First-principles data

Q: What does optB88-vdW give for HfS2 [R-3m]?
A: The volume is 22.7 Å³ per atom.

In experiments on unstrained NbAs2 (C2/m), the volume is 18.01 Å³/atom (295 K, diffraction).
Task: estimate the PET-OMat-S (machine-learned potential) result for NbAs2 [C2/m] (+1.5% (100) biaxial strain).
Answer: volume 19.0 Å³ per atom

Q: What does SevenNet-l3i5 (machine-learned potential) give for Ga2Al2GeO8 [C2/m]?
A: The volume is 10.9 Å³ per atom.

Q: What does r²SCAN give for Zn2SnCd2Te5 [Imm2]?
A: The volume is 34.3 Å³ per atom.

Q: What does optB88-vdW give for Zn3HgS2Te2 [P3m1]?
A: The volume is 26.6 Å³ per atom.

Q: What does r²SCAN give for ordered cubic perovskite NbInPb2O6?
A: The volume is 13.8 Å³ per atom.

Task: estimate the GGA-PBEsol result for BiSc4Te4 [C2/m].
Answer: volume 27.0 Å³ per atom

Q: What does HSE give for V2Cr3 [I4/mmm] (-0.5% biaxial strain in the (110) plane)?
A: The volume is 11.7 Å³ per atom.

In experiments on InP (F-43m), the volume is 25.27 Å³/atom (diffraction).
Q: What does GGA-PBEsol give for InP [Cmc2_1]?
A: The volume is 25.3 Å³ per atom.

In the lab, SnO2 (P42/mnm) shows a volume of 11.91 Å³/atom (diffraction).
Task: estimate the r²SCAN result for pyrite-type SnO2 [Pa-3].
Answer: volume 11.1 Å³ per atom

Q: What does GGA-PBEsol give for Ga2MoTa3C2 [P3m1]?
A: The volume is 13.8 Å³ per atom.

Q: What does GGA-PBEsol give for BiCaO3 [R3] (under 5 GPa pressure)?
A: The volume is 14.0 Å³ per atom.

Task: estimate the MACE-MPA-0 (machine-learned potential) result for Cd2Sc2O5 [R3m].
Answer: volume 14.3 Å³ per atom

Q: What does r²SCAN give for Pd3Nb2 [Immm] (uniaxially strained by -3% along [010])?
A: The volume is 15.8 Å³ per atom.

Task: estimate the r²SCAN result for Zn2CdMgTe4 [Cm].
Answer: volume 31.4 Å³ per atom

Q: What does HSE12s give for WMoSn [I4/mmm]?
A: The volume is 18.4 Å³ per atom.

Task: estimate the PET-MAD-S 1.6+D3(BJ) (machine-learned potential) result for CdMg5O6 [Amm2].
Answer: volume 11.7 Å³ per atom

Task: estimate the rSCAN result for ZnK2MgF6 [Fm-3m].
Answer: volume 12.8 Å³ per atom

Task: estimate the r2SCAN+SOC result for Ga2AgLiS4 [I-4].
Answer: volume 20.8 Å³ per atom

Task: estimate the PET-MAD-S 1.6 (machine-learned potential) result for In3As2Sb [Imm2].
Answer: volume 30.5 Å³ per atom

Q: What does PET-OMat-S (machine-learned potential) give for In7P5As2 [R3m]?
A: The volume is 27.3 Å³ per atom.

Experimentally, unstrained BaNiO3 (P63mc) has a volume of 13.20 Å³/atom (diffraction).
Task: estimate the GGA-PBEsol result for BaNiO3 [P63mc] (+2.4% uniaxial strain along [1-100]).
Answer: volume 13.1 Å³ per atom

In the lab, ZnSe (F-43m) at ambient pressure shows a volume of 22.55 Å³/atom (diffraction).
Q: What does AFQMC give for sphalerite ZnSe (under 2 GPa pressure)?
A: The volume is 22.1 Å³ per atom.

Task: estimate the SCAN+rVV10 result for LiKCsSb [R3m].
Answer: volume 40.2 Å³ per atom

Task: estimate the r2SCAN+rVV10 result for ZnNi6Ta [P-6m2].
Answer: volume 11.4 Å³ per atom

In experiments on PbCsCl3 (Pm-3m), the volume is 35.22 Å³/atom (diffraction).
Q: What does GGA-PBEsol give for PbCsCl3 [R-3c]?
A: The volume is 34.5 Å³ per atom.

Q: What does HSE give for TaCu3 [Pm-3m]?
A: The volume is 13.8 Å³ per atom.

Q: What does PET-OMAD-S (machine-learned potential) give for Al2GaN3 [P4/nmm]?
A: The volume is 8.7 Å³ per atom.

Q: What does r²SCAN give for SrAu2GeS2Se2 [C2]?
A: The volume is 26.2 Å³ per atom.

Task: estimate the HSE06+D3 result for NOClF4 [I4cm] (under 4.5 GPa pressure).
Answer: volume 12.4 Å³ per atom

Task: estimate the SCAN result for ScLiC [F-43m] (uniaxially strained by -2% along [111]).
Answer: volume 12.3 Å³ per atom

Measurements on unstrained HgCN2 (P21/c) find a volume of 15.25 Å³/atom (diffraction).
Task: estimate the rVV10 result for HgCN2 [P2_1/c] (-3% (010) biaxial strain).
Answer: volume 15.2 Å³ per atom